Simulation summary

Q: What does optB88-vdW give for Ir3Fe [Pm-3m] (remark: not the ground state)?
A: The incompressibility is 271 GPa.

Q: What does r2SCAN give for ordered ScIn0.5Ga0.5O3 [P-3m1] (+2% biaxial strain in the (0001) plane, other dimensions held)?
A: The calculated Eg^dir is 2.386 eV.

Task: estimate the HSE06@PBE result for As2Si3O9 [P63/m].
Answer: calculated Eg^dir 6.551 eV

Task: estimate the PBE result for cubic CdS [F-43m] (+1.5% uniaxial strain along [111]).
Answer: atomic volume 26.0 Å³ per atom
When unstrained CdS (F-43m) is measured, the volume is 24.81 Å³/atom (diffraction).

Q: What does PBEsol give for CoPtO2 delafossite (-3% uniaxial strain along [11-20]) (remark: doubtful: two programs disagree under PBEsol)?
A: The average Fermi velocity is 5.314 10⁵ m/s.

Task: estimate the PET-OMAD-S+D3(BJ) (machine-learned potential) result for ordered Mg0.75Zn0.25O [C2/m] (-3.6% biaxial strain in the (001) plane, other dimensions held).
Answer: E_strained − E_unstrained 34.42 meV/atom and avg. in-plane stress (+ = tension) -18.20 GPa

Q: What does HSE06@PBE give for Zr2SnCaO6 [P4/mmm]?
A: The calculated band gap Eg is 3.93 eV.

Task: estimate the r2SCAN result for ordered Hf0.25Zr0.25Ti0.5Si0.5Ge0.5 [Pm] (-2% biaxial strain in the (100) plane).
Answer: average DOS within approximately ±0.4 eV of the Fermi level 0.349 states/eV per atom, E_strained − E_unstrained 11.59 meV/atom and avg. in-plane stress (+ = tension) -5.560 GPa